Computed values

defect chalcopyrite zinc gallium telluride by r2SCAN+rVV10 => mass density 5.64 g cm⁻³, E_hull (compound itself excluded from the hull) -17 meV per atom, E_coh per atom 2.98 eV atom⁻¹; vs experiment: density 5.67 g/cm³ (defect chalcopyrite, structure uncertain)
SbAs (antimony arsenide) in P63mc by r2SCAN+rVV10 => average volume per atom 35.7 A^3/atom; vs experiment: SbAs (R-3m): volume 25.35 Å³/atom (diffraction)
CuAl11O17 in P63/mmc by DFT-r2SCAN => ε∞ 2.90, wavenumber of the softest optical phonon 39 1/cm, frequency of the highest optical mode at the Γ point (LO–TO splitting included) 1231 1/cm, dielectric factor 1/ε∞ − 1/ε0 in the Fröhlich coupling 0.251
TlCsC4 in Immm by r2SCAN+rVV10, from the optical spectrum => Drude plasma energy ħω_p 4.38 eV